Calculated properties

When Sr2Nb2O7 (space group C2/m) is calculated with SevenNet-0 (machine-learned potential) (remark: without LO-TO splitting), the ω_max(Γ) is 820 cm^-1. As measured, Sr2Nb2O7 (Cmc21) has a highest zone-centre phonon of 864.9 cm⁻¹ (300 K, Raman scattering).
When HfZrB (space group P21/m) (P21/m order with 64% unlike pairs) is calculated with PET-OMAD-S (machine-learned potential), the modulus of rigidity (Hill average) is 52.83 GPa, the Young's modulus (Voigt–Reuss–Hill average) is 138.4 GPa, the max. Γ phonon freq. (computed cell) is 754.3 cm^-1, the E − E(P2/m ordering) is -0.062 meV atom⁻¹, the ν (Hill average) is 0.310 and the speed of sound (longitudinal, polycrystalline) is 4.471 km/s.